Computed values

When Hg4SSe3 (space group Cm) (on the lattice of Cd4SSe3) is calculated with LDA, the average nearest-neighbor distance is 2.546 Å and the average Hg-site bond length (4 nearest neighbors) is 2.572 Å.
We ran GGA-PBEsol on tritin tetranitride (space group P31c) (remark: doubtful) and found that its hole effective mass (harmonic mean over directions) is 1.488 m0.
When 3C-aluminium nitride is calculated with GGA-PBEsol, the ⟨ε_∞⟩ is 4.639, the n_∞ (orientational average) is 2.154 and the extraordinary minus ordinary refractive index is 0.000. As measured, it has an electronic permittivity of 4.2 (zinc blende). As measured, AlN (P63mc) has a refractive index of 2.1 (infrared).
When MoSSe (space group P-6m2) is calculated with PBE0, the computed energy gap is 1.8 eV. As measured, MoSSe (P3m1) has a band gap of 1.96 eV (film, 1 layer, 13 K, scanning tunnelling spectroscopy).
When platinum disulphide (space group P-3m1) (+1.6% uniaxial strain along [1-100]) is calculated with GFN1-xTB (tight binding) (remark: without LO-TO splitting), the ω_max(Γ) is 449 cm^-1. As measured, PtS2 (P-3m1) has a highest zone-centre phonon of 343 cm⁻¹ (film, Raman).
We ran r2SCAN+rVV10 on Ge4Se3Te (space group Pm) (-1.2% biaxial strain in the (001) plane) and found that its energy difference ΔE with respect to the unstrained lattice is 2.228 meV atom⁻¹ and its mean in-plane normal stress in the tension-positive convention is -1.131 GPa.
We ran GGA-PBEsol on Sc2AlN3 (space group P-3m1) and found that its ΔE_f is -1.8 eV atom⁻¹.
When TiNbC2 (space group P4/mmm) is calculated with GGA-PBEsol, the DOS within ~0.2 eV of E_F is 0.324 states/eV per atom and the Fermi velocity averaged over the Fermi surface is 6.219 10⁵ m/s.
We ran r²SCAN on sodium iron trifluoride (space group Cmcm) (remark: doubtful: it includes the strain energy of another functional's geometry) and found that its ΔE_f is -2.6 eV atom⁻¹.
When TiW3 (space group Ama2) is calculated with GGA-PBEsol, the cell volume per atom is 16 A^3/atom.
When barium silicide (space group P6/mmm) (at 2 GPa) is calculated with GGA-PBE, the computed energy gap is 0.0 eV. Experimentally, BaSi2 (phase not stated) at ambient pressure has a band gap of 1.3 eV (indirect, approximate).
We ran GGA-PBE on La3VIn4 (space group Cmcm) and found that its cell volume per atom is 29 A^3/atom.